When LiZnAuSn (F-43m) is calculated with DFT (r2SCAN), the cell parameter a is 6.535 Å, the density is 9.233 g/cm³, the average nearest-neighbour interatomic distance is 2.830 Å, the d_min(Sn–first shell) is 2.830 Å and the maximum first-shell Sn–neighbour separation r_max is 2.830 Å.
When NbMoSe4 (P-6m2) (+1.5% (0001) biaxial strain) is calculated with rev-vdW-DF2, the cell parameter a is 3.427 Å, the unit cell dimension c is 12.84 Å, the density is 6.415 g/cm³, the average nearest-neighbour interatomic distance is 2.583 Å, the d_min(Nb–first shell) is 2.602 Å and the maximum first-shell Nb–neighbour separation r_max is 2.602 Å.
When TlIn (R-3m) is calculated with DFT-PBE, the cell parameter a is 3.454 Å, the unit cell dimension c is 16.78 Å, the density is 9.173 g/cm³ and the average nearest-neighbour interatomic distance is 3.435 Å.
When cassiterite (SnO2) is calculated with DFT-PBEsol, the cell parameter a is 4.762 Å, the unit cell dimension c is 3.206 Å, the density is 6.886 g/cm³, the average nearest-neighbour interatomic distance is 2.062 Å, the d_min(O–first shell) is 2.062 Å and the maximum first-shell O–neighbour separation r_max is 2.067 Å. In the lab, it shows a = 4.75, c = 3.19 Å (rutile type) and a density of 6.95 g/cm³ (298 K).
We ran PBE+U on SrZnVF7 (C2) and found that its cell parameter a is 11.05 Å, its unit cell dimension b is 10.27 Å, its unit cell dimension c is 5.495 Å and its β angle of the conventional unit cell is 119.6 degrees.
We ran DFT-PBE on Zr6Ni16Ge7 (Fm-3m) and found that its cell parameter a is 11.65 Å. In the lab, it shows a = 11.689 Å (Mg6Cu16Si7 type).
When sylvanite (AuAgTe4) is calculated with DFT-PBEsol, the cell parameter a is 8.849 Å, the unit cell dimension b is 4.366 Å, the unit cell dimension c is 10.11 Å, the density is 8.389 g/cm³, the average nearest-neighbour interatomic distance is 2.700 Å and the β angle of the conventional unit cell is 124.3 degrees. In experiments on it, b = 4.478 Å (X-ray structure refinement, on the paper's own axes) and the density is 8.16 g/cm³ (sylvanite, from specific gravity).
We ran PBE+D3(BJ) on Hf3S4Se2 (P-3m1) and found that its cell parameter a is 3.638 Å, its unit cell dimension c is 17.59 Å, its density is 6.767 g/cm³, its average nearest-neighbour interatomic distance is 2.565 Å, its d_min(Se–first shell) is 2.665 Å and its maximum first-shell Se–neighbour separation r_max is 2.665 Å.
We ran DFT-PBE on CoNi3Si4 (Pm) (+4.5% biaxial strain in the (010) plane) and found that its cell parameter a is 5.460 Å, its unit cell dimension b is 3.001 Å, its unit cell dimension c is 5.985 Å, its density is 5.881 g/cm³, its average nearest-neighbour interatomic distance is 2.312 Å and its d_min(Ni–first shell) is 2.307 Å.
When B2NP (Cmm2) (at 3 GPa) is calculated with r²SCAN+D3(BJ), the cell parameter a is 2.811 Å, the unit cell dimension b is 6.744 Å, the unit cell dimension c is 4.999 Å, the density is 2.334 g/cm³, the average nearest-neighbour interatomic distance is 1.551 Å and the d_min(B–first shell) is 1.448 Å.
When SrAl2PbO6 (P4/mmm) (at 12 GPa) is calculated with DFT-PBEsol, the cell parameter a is 3.703 Å, the unit cell dimension c is 7.335 Å, the density is 7.345 g/cm³, the average nearest-neighbour interatomic distance is 1.991 Å, the d_min(Pb–first shell) is 2.554 Å and the maximum first-shell Pb–neighbour separation r_max is 2.618 Å.
When MnFeB8 (P2/m) (uniaxial strain ε = -3% along [001]) is calculated with DFT-PBE, the cell parameter a is 4.585 Å, the unit cell dimension b is 2.998 Å, the unit cell dimension c is 5.148 Å, the density is 4.629 g/cm³, the average nearest-neighbour interatomic distance is 1.735 Å and the d_min(Fe–first shell) is 1.969 Å.